Simulation summary

With PBEsol, we obtain for hcp silver (P6₃/mmc) (+1% equibiaxial strain in (0001)) a room-temperature resistivity of 2 μΩ cm. Experiment gives unstrained Ag (Fm-3m) a resistivity of 1.59 μΩ cm (DC).

Calculations on Au₂Bi (Fd-3m) with SevenNet-0 (machine-learned potential) yield an atomic volume of 22 Å^3/atom. In the lab, it shows a volume of 20.87 Å³/atom (diffraction).